First-principles data

[PBEsol] Sn2GeSi2C (Cm, monoclinic): DOS within ~0.4 eV of E_F = 0.194 states/eV per atom
[PBEsol] Cu3CoY4 (Pmm2, orthorhombic), Pd_Cu (site 3 of 3), on 1 of 12 sublattice sites: DOS within ~0.4 eV of E_F = 0.817 states/eV per atom
[r2SCAN] Ga2AgSc2 (P4/mbm, tetragonal), neutral V_Ga, 30-atom supercell: DOS within ~0.4 eV of E_F = 0.615 states/eV per atom
[PBEsol] ZnRh2Hf (Fm-3m, cubic), Pt_Rh, on 1 of 16 sublattice sites: DOS within ~0.4 eV of E_F = 0.358 states/eV per atom
[MS1] SrCaCuGe2Si (Fmmm): DOS within ~0.4 eV of E_F = 0.212 states/eV per atom
[r2SCAN] Al5Co6Ge (Cmmm, orthorhombic), Cu_Co (14-fold site), with 16.7% copper: DOS within ~0.4 eV of E_F = 0.306 states/eV per atom, DOS spin polarization near E_F = 20.94 %, total spin moment m_s of the cell = 3.462 μB, max. atomic spin moment m_s = 0.938 μB
[optPBE-vdW] Bi2Y6Sb3Te (C2/m, monoclinic), neutral Sb_i, 36-atom supercell: DOS within ~0.4 eV of E_F = 0.262 states/eV per atom
[r2SCAN] Ir6CrTi (P4/mmm, tetragonal), Ru_Ir (site 2 of 2), on 1 of 24 sublattice sites (remark: doubtful): DOS within ~0.4 eV of E_F = 0.757 states/eV per atom, DOS spin polarization near E_F = 25.54 %, total spin moment m_s of the cell = 3.935 μB, max. atomic spin moment m_s = 2.219 μB
[r2SCAN] T′-lanthanum cuprate (I4/mmm, tetragonal), Nb_La, on 1 of 10 sublattice sites: DOS within ~0.4 eV of E_F = 0.092 states/eV per atom
[SG4] Y3Mg5 (Cmmm, orthorhombic): DOS within ~0.4 eV of E_F = 0.842 states/eV per atom
[r2SCAN+SOC] SnInPt2Ba (P-1, triclinic), neutral C_i, 30-atom supercell: DOS within ~0.4 eV of E_F = 0.507 states/eV per atom
[HSE06] Al12Si (Im-3) (remark: doubtful): DOS within ~0.4 eV of E_F = 0.385 states/eV per atom
[PBEsol] Ni5Ru2Ge2Si2 (P3m1, trigonal), Al_Ni (next to 1 Ge, 3 Ni, 6 Ru and 4 Si), on 1 of 15 sublattice sites: DOS within ~0.4 eV of E_F = 0.526 states/eV per atom
[r2SCAN+D3(BJ)-ATM+SOC] LaBa3Te4 (Cmmm, orthorhombic), Ca_Ba (site 1 of 2), on 1 of 12 sublattice sites: DOS within ~0.4 eV of E_F = 0.449 states/eV per atom
[TPSS] Mg14YSn (P-6m2), neutral Mg vacancy (next to 10 Mg and 2 Sn), 32-atom cell: DOS within ~0.4 eV of E_F = 0.528 states/eV per atom
[vdW-DF-cx] Al5NiCo2 (R-3m, rhombohedral), Cu_Co, with 12.5% copper: DOS within ~0.4 eV of E_F = 0.834 states/eV per atom, DOS spin polarization near E_F = -47.13 %, total spin moment m_s of the cell = 11.38 μB, max. atomic spin moment m_s = 1.307 μB
[PBEsol] Zr3Co2Si4 (C2/m, monoclinic), Sc_Zr (13-fold site), on 1 of 9 sublattice sites: DOS within ~0.4 eV of E_F = 0.590 states/eV per atom
[r2SCAN+SOC] Zr12PdIn3 (P4/mmm): DOS within ~0.4 eV of E_F = 0.979 states/eV per atom
[r2SCAN] In3Au4Sb (Pmm2, orthorhombic): DOS within ~0.4 eV of E_F = 0.333 states/eV per atom
[OFR2] HfSb3 (Cmcm): DOS within ~0.4 eV of E_F = 0.393 states/eV per atom
[PBEsol] Nb3Ca2O8 (C2/m, monoclinic), neutral V_Nb (site 2 of 2), 26-atom supercell (remark: doubtful: a missing or small moment may come from starting with too little spin, or none): DOS within ~0.4 eV of E_F = 0.112 states/eV per atom
[r2SCAN] Al5PtMg (P4/mmm, tetragonal), neutral V_Al (12-fold site), 28-atom supercell: DOS within ~0.4 eV of E_F = 0.338 states/eV per atom
[optB86b-vdW+SOC] V2ZnO4 (I41/amd, tetragonal): DOS within ~0.4 eV of E_F = 0.601 states/eV per atom, max. atomic spin moment m_s = 1.536 μB, magnitude of the largest atomic orbital magnetic moment = 0.044 μB [experiment: ordered moment = 0.65 μB (for V, 1.8 K, neutron powder diffraction)]
[MS0] VSiSb (P4/nmm), neutral Si-on-Sb antisite, 24-atom cell: DOS within ~0.4 eV of E_F = 0.310 states/eV per atom
[HSE03] Al10Cu2Pt3 (I4/mmm, tetragonal), neutral Al_Pt (site 1 of 2), 30-atom supercell: DOS within ~0.4 eV of E_F = 0.295 states/eV per atom
[HSE06] Ti4Cu3Al (P4mm), neutral Ti vacancy (site 4 of 4), 32-atom cell: DOS within ~0.4 eV of E_F = 0.396 states/eV per atom
[HSE06] Ni2In-type CoMnGe: DOS within ~0.4 eV of E_F = 0.317 states/eV per atom, DOS spin polarization near E_F = -23.57 %, max. atomic spin moment m_s = 3.972 μB [experiment: ordered moment = 2.4 μB (hexagonal Ni2In-type, for Mn, NMR)]
[PBEsol] Pd2Ca4N (I4/mmm, tetragonal): DOS within ~0.4 eV of E_F = 0.432 states/eV per atom
[LDA] InZn12 (C2/m, monoclinic), neutral V_Zn (site 3 of 3), 26-atom supercell: DOS within ~0.4 eV of E_F = 0.319 states/eV per atom
[HSE06] Au5Ag4Zn4 (P-1), neutral Zn vacancy, 26-atom cell: DOS within ~0.4 eV of E_F = 0.260 states/eV per atom
[HSE12] Ti3HfC2N2 (R-3m, rhombohedral), neutral Hf_Ti (next to 3 C and 3 N), 32-atom supercell: DOS within ~0.4 eV of E_F = 0.234 states/eV per atom
[PBEsol] Sc2AsTe (P63/mmc, hexagonal), (11-20) slab, 9.8-Å-thick slab: DOS within ~0.4 eV of E_F = 0.501 states/eV per atom